| formula | symmetry | system | method | remark | result | measured |
|---|---|---|---|---|---|---|
| SiO2 | P6322 | at 2 GPa | Tersoff (force field) | without LO-TO splitting | highest optical phonon frequency at Γ 1266 1/cm | SiO2 (P42/mnm) at ambient pressure: highest zone-centre phonon = 966.2 cm⁻¹ (Raman) |
| Cs2AuInCl6 | Pmn21 | at a pressure of 4 GPa | DFT-PBE | - | computed energy band gap 1.1 eV | - |
| Pb3SnO | Pm-3m | - | DFT-PBEsol | - | formation energy per atom -0.3 eV per atom | - |
| iron(II,III) oxide | Fd-3m | - | DFT-PBEsol | - | V/N 9 A^3/atom | volume = 10.58 Å³/atom (293 K, diffraction) |
| GdCuInO4 | I4mm | at 6 GPa | DFT-PBEsol | - | unit cell dimension a 3.796 Å; length of lattice vector c 11.27 Å; density 8.175 g/cm³; mean nearest-neighbor separation 2.064 Å; shortest O nearest-neighbour distance 1.899 Å; longest O–neighbour distance in the first coordination sphere 2.251 Å | - |
| Pt5SnPb | P4/mmm | - | BLYP | doubtful: it includes the strain energy of another functional's geometry | formation energy per atom -0.1 eV per atom | - |
| 4H hexagonal silver | - | - | WC | - | bulk modulus 115 GPa | Ag (phase not stated): bulk modulus = 103.6 GPa (293 K, cubic, from single-crystal elastic constants) |
| rutile-type ZrO2 | P42/mnm | -2.25% biaxial strain in the (001) plane, other dimensions held | DFT-PBE | - | computed energy band gap 3.7 eV | unstrained ZrO2 (P21/c): band gap = 5.5 eV |
| Ba3AsSb | Pm-3m | - | SevenNet-0 (machine-learned potential) | - | formation energy per atom -0.9 eV per atom | - |
| Ba2AgSb | Fm-3m | ε_biax = -1% in the (110) plane | PBE+D3(BJ) | without LO-TO splitting | highest optical phonon frequency at Γ 102 1/cm | - |
| RuNi2Ge | Fm-3m | - | SevenNet-l3i5 (machine-learned potential) | - | elastic stiffness c11 171.8 GPa; elastic stiffness c12 224.9 GPa; elastic stiffness c44 3.25 GPa | - |
| Sn2Si4C3Ge3 | Cm | +2.4% biaxial strain in the (010) plane, other dimensions held | DFT-r2SCAN | - | near-Fermi-level density of states (DOS, window half-width ≈ 0.4 eV) 0.162 states/eV per atom; strain energy Es 16.05 meV per atom; mean in-plane stress σ∥ (positive = tensile) 6.047 GPa | - |
| cubic perovskite PbMoO3 | Pm-3m | at a pressure of 6 GPa | DFT-PBE | - | V/N 13 A^3/atom | - |
| tausonite (strontium titanate) | - | ε_biax = +1% in the (001) plane, all other strains zero | DFT-PBE | - | strain energy Es 2.743 meV per atom; mean in-plane stress σ∥ (positive = tensile) 3.862 GPa | - |
| HfW3O8 | Immm | - | LDA (VWN) | - | computed energy band gap 0.0 eV | - |
| Sr2GeTe3 | P-3m1 | - | DFT-PBEsol | - | formation energy per atom -1.1 eV per atom | - |
| cubic cesium antimonide | - | ε_biax = +2.4% in the (110) plane | PBEsol+D3(BJ) | - | V/N 44 A^3/atom | - |
| HfMnGe | P-62m | - | DFT-PBEsol | - | unit cell dimension a 6.536 Å; length of lattice vector c 3.767 Å; density 10.94 g/cm³; mean nearest-neighbor separation 2.560 Å; shortest Mn nearest-neighbour distance 2.450 Å; longest Mn–neighbour distance in the first coordination sphere 3.023 Å | a = 6.699, c = 3.803 Å |
| Rb2LiFeF6 | P-3m1 | - | AM05 | - | V/N 16 A^3/atom | Rb2LiFeF6 (R-3m): volume = 14.37 Å³/atom (diffraction) |
| Al2NP | P-6m2 | - | DFT (LDA) | - | V/N 16 A^3/atom | - |
| KScHf2O6 | Amm2 | - | DFT-PBE | - | harmonic mean of the directional hole effective masses 1.820 mₑ | - |
| Fe2Co3Ni3 | P-4m2 | - | DFT-PBE | - | V/N 11 A^3/atom | - |
| RhPt2 | P-3m1 | ε_biax = +0.75% in the (0001) plane | revPBE | - | near-Fermi-level density of states (DOS, window half-width ≈ 0.2 eV) 1.912 states/eV per atom; average band velocity magnitude at EF 3.522 10⁵ m/s | - |
| Zn3SeTe2 | P-3m1 | - | RPBE+SOC | - | near-Fermi-level density of states (DOS, window half-width ≈ 0.2 eV) 0.369 states/eV per atom | - |